Calculations on W2MoSi6 [C2/m, #12] with WC yield a density of states within about 0.2 eV of the Fermi level of 0.085 states/eV per atom.
Calculations on cubic AlAs with PET-MAD-S 1.6+D3(BJ) (machine-learned potential) yield a volume of 23 Å³ per atom. Measurements on AlAs (F-43m) find a volume of 22.67 Å³/atom (diffraction).
Calculations on the wurtzite BP(10-10) surface (film thickness 16.6 Å) with PBE yield a computed band gap of 0.5 eV. When bulk BP (zinc blende, F-43m) is measured, the band gap is 2.0 eV.
Calculations on the (10-10) surface of Pt2B [P63/mmc] (5.1 Å film) with PBE yield a mean distance to the nearest neighbour of 2.070 Å, a distance between the film's outermost nuclei of 4.043 Å and a shortest distance between two atoms of 2.064 Å.
With PBEsol, we obtain for Pb substituting for In in InGaPAs [Pmm2] (under -1% of biaxial strain in the (001) plane ({001} on the underlying tetragonal axes), 1 in 8) a computed gap between filled and empty levels of 0.000 eV.
Calculations on Fe_Co (site 2 of 2) in LiCo2O4 [P2/m, #10] (dopant: Fe, 12.5%) with vdW-DF2 yield a density of states within about 0.4 eV of the Fermi level of 0.530 states/eV per atom, a spin polarisation near the Fermi level of -60.26 %, a net spin moment of the cell of 4.991 μB and a largest spin moment on one atom of 1.970 μB.
Calculations on a two-dimensional (2D) nanosheet of BiSbSeTe2 [R3m, #160] (layer number N = 1) with SevenNet-0+D3(BJ) (machine-learned potential) yield a formation energy of -0.1 eV per atom.
Calculations on the (110) surface of PbGe [F-43m] (6.8 Å film) with PBEsol (remark: doubtful: it includes the strain energy of another functional's geometry) yield a surface energy of 0.6 J/m².